Computed values

compound  symmetry  system  functional  remark  result  experiment
InCuPtSc  F4̄3m, cubic  on the lattice of ScPtPdIn  DFT-r2SCAN  -  mean distance to the nearest neighbour 2.830 Å; mean distance from the Cu site to its 8 nearest neighbours 2.830 Å  -
Sc4PSe3  Pm-3m  +1% biaxial strain in the (111) plane  DFT-PBEsol  -  energy relative to the unstrained cell 1.727 meV/atom; mean in-plane stress, positive in tension 1.430 GPa  -
SnSr₄Si₂GeO₁₂  P1, triclinic  -  HLE16  -  hole mass (harmonic mean over directions) 4.116 m_e  -
MoTlOCl4  C2  -1.5% biaxial strain in the (100) plane  PBEsol+DMFT  -  largest lasting moment of a d shell in the paramagnet 0.894 μB; largest instantaneous moment of a d shell 1.714 μB  -
TiAg  Pmma  -  EAM (force field)  -  volume 18 Å³ per atom  TiAg (P4/mmm): volume = 17.17 Å³/atom (diffraction)
AlGaInN₃  Cm, monoclinic  -  DFT-r2SCAN  doubtful  hole mass (harmonic mean over directions) 0.464 m_e  -
Ca₄As₂BrI  R3̄m, rhombohedral  +4.5% shear strain between [11-20] and [1-100]  DFT-PBEsol  -  energy relative to the unstrained cell 4.437 meV/atom; shear stress 1.106 GPa  -
Ir₂Rh  I4/mmm, tetragonal  on the lattice of RhCu2  HSEsol  -  calculated band gap 0.0 eV  -
ordered Hf₀.₅Ti₀.₅Se₃  Pm, monoclinic  -  r2SCAN+D3(BJ)  -  energy of formation -1.1 eV per atom  -
SbNTe  P21/c  +3% biaxial strain in the (001) plane  HSE06+D3(BJ)  without LO-TO splitting  top optical phonon 2463 cm⁻¹  -
La₂Br₄ICl  Amm2, orthorhombic  +2.4% shear strain between [010] and [100]  DFT-PBEsol  -  energy relative to the unstrained cell 1.133 meV/atom; shear stress 0.468 GPa  -
MoWSnS₆  Cm, monoclinic  +2% uniaxial strain along [010]  SCAN+rVV10  -  energy relative to the unstrained cell 4.424 meV/atom; uniaxial stress, positive in tension 3.588 GPa  -
In₃MgBa₂  Cm, monoclinic  -  r2SCAN+SOC  -  density of states within about 0.2 eV of the Fermi level 0.485 states/eV per atom  -
gray As  R3̄m, rhombohedral  -3% uniaxial strain along [11-20]  r2SCAN+D3(BJ)  doubtful  lattice constant c 10.97 Å; longest distance from As to its first shell of neighbours 2.527 Å; mean transverse strain 2.044 %  unstrained As (trigonal, R-3m): a = 3.76, c = 10.548 Å
V3Al  P4/mmm  -  DFT-PBEsol  -  energy of formation -0.2 eV per atom  -
GaPtZrLi  F4̄3m, cubic  +4.5% biaxial strain in the (001) plane  DFT-HSE06  -  calculated smallest direct gap 2.027 eV  -